Calculated properties

With r2SCAN meta-GGA, we obtain for ordered Ga0.25Al0.75N in Pm a calculated minimum direct band gap of 4.15 eV. Measurements on Ga0.25Al0.75N (alloy, wurtzite, P63mc) find a band gap of 5.25 eV (film, 300 K, deep-UV photoluminescence). Calculations on sodium orthovanadate in I-42m with r2SCAN meta-GGA yield a calculated density of 2.61 g/cm^3 and a cohesive energy of 4.73 eV/atom. As measured, Na3VO4 (cubic) has a density of 2.722 g/cm³. With r²SCAN+rVV10, we obtain for niobium ditelluride in R3m a calculated band gap of 0.00 eV. Experiment gives NbTe2 (C2/m) a band gap of 0 eV (a metal, no gap). Calculations on Ca2Cu2Sn3 in Cmcm with r²SCAN+rVV10 yield an E_form of -0.43 eV/atom. Calculations on the double perovskite LiSm2IrO6(100) surface with r2SCAN meta-GGA yield a surface formation energy of 1.23 J/m². With r2SCAN meta-GGA, we obtain for the lanthanum stannate(001) surface in P-1 (remark: with the H2O and NH3 split) a cation-site adsorption energy of H2O relative to that of NH3 of -0.39 eV. With r2SCAN meta-GGA, we obtain for Sc2ZrN3 in C2/m (remark: 100% if the elements aren't told apart) a Wulff area fraction of the main facet family of 66.8 %. Calculations on Ti8N7 in Fm-3m with r2SCAN meta-GGA yield a net magnetization of 0.00 Bohr magnetons per atom. Calculations on BaIr2In9 in P6/mmm with r²SCAN+rVV10 yield an atomic volume of 24.4 Å³ per atom. Experimentally, it has a volume of 24.16 Å³/atom (293 K, diffraction). With r2SCAN meta-GGA, we obtain for Ba3Mo2O8 in C2/c a calculated density of 5.45 g/cm^3, an energy relative to competing phases of 79 meV per atom and a cohesive energy of 5.76 eV/atom. With r2SCAN meta-GGA, we obtain for Cu2Ta4O11 in C2/c a net magnetization of 0.00 Bohr magnetons per atom. Calculations on W18Se35S in P3m1 with r²SCAN+rVV10 yield a calculated density of 9.11 g/cm^3, an energy relative to competing phases of 0 meV per atom and a cohesive energy of 5.23 eV/atom. With r2SCAN meta-GGA, we obtain for the CaGa4(110) surface in I4/mmm a workfunction of 3.92 eV. Calculations on Fe3CoAl4 in P4/mmm with r2SCAN meta-GGA yield a net transport spin polarization along the majority-spin direction of 0.00 %, a lowest plasma frequency ωp along any direction of 2.65 eV, a maximum directional plasma frequency ωp,max of 2.79 eV, a product of bulk resistivity and electron mean free path of 27.4 10⁻¹⁶ Ω m², a best-axis ρλ product of 24.2 10⁻¹⁶ Ω m² and a ρλ along the worst axis of 37.1 10⁻¹⁶ Ω m². Calculations on TlV4O8 in Cm with HSE06 hybrid DFT yield a net magnetization of 0.38 Bohr magnetons per atom. With RPA, on RPBE's structures, we obtain for the Hf2CN(10-14) surface in R-3m a CO adsorption energy (RPA) of -0.47 eV. Calculations on AgCuHgSiS4 in I-4 with r²SCAN+rVV10 yield an E_form of -0.45 eV/atom. With DFT (PBEsol), we obtain for the Ti6Si2B(21-31) surface in P-62m a surface formation energy of 2.61 J/m². With HSE06 hybrid DFT, we obtain for ordered Hf0.75Ti0.25O2 in I-42m a calculated band gap of 5.24 eV. Calculations on Mg7Fe(O2)8 in R-3 with HSE06 hybrid DFT yield a calculated band gap of 3.31 eV. Calculations on BaSn2P2 in R-3m with r²SCAN+rVV10 yield an atomic volume of 27.4 Å³ per atom. Calculations on ThGa2 in I41/amd with r2SCAN meta-GGA yield a shear modulus of 69 GPa and a Young's modulus E of 170 GPa. Calculations on Ba2CuScO4 in P4/mmm with an optimally tuned hybrid (PBE-based) yield a tuned short-range Hartree–Fock exchange fraction of 23.9 % and a second central moment of the Wannier function used in the tuning procedure of 2.21 Å². With r2SCAN meta-GGA, we obtain for IrCu in R-3m (remark: the magnetic order is undecided) a net magnetization of 0.19 Bohr magnetons per atom. Calculations on TaPd12Sn3 in Im-3m with r2SCAN meta-GGA yield an atomic volume of 15.8 Å³ per atom. With r2SCAN meta-GGA, we obtain for the (102) surface of KSn3As3 in Pnma a surface formation energy of 0.39 J/m². Calculations on BaAgSn3 in I4mm with r²SCAN+rVV10 yield a degree of elongation of the equilibrium particle shape of 1.1, a Wulff shape flatness of 1, a Wulff area fraction of the main facet family of 45 %, a weighted surface energy of the Wulff shape of 0.69 J/m², a formation energy of a 5 nm nanoparticle of -0.321 eV/atom and an equilibrium crystal shape (ECS) sphericity Ψ of 0.96. With BEEF-vdW, on RPBE's structures, we obtain for the Sr3Al3Si2(001) surface in Cmcm (slab: large) a Cl adsorption energy (BEEF-vdW) of -2.71 eV. Calculations on Pr2Cu2Sn3 in Cmcm with r²SCAN+rVV10 yield a calculated density of 7.82 g/cm^3, an energy relative to competing phases of 19 meV per atom and a N(EF) of 0.21 per eV per atom. Calculations on a neutral O vacancy (V_O) in Pb6(BAs4O16)(AsO4) in P-4 with r2SCAN meta-GGA yield a total magnetic moment difference (cell with one vacancy minus perfect cell) of 0.00 μB. With r²SCAN+rVV10, we obtain for the ordered Mg0.8Cd0.2Se(11-21) surface in P3m1 (remark: may be polar) a surface formation energy of 0.63 J/m². Calculations on AlSiP3 in Pnma with r²SCAN+rVV10 yield an E_form of -0.39 eV/atom.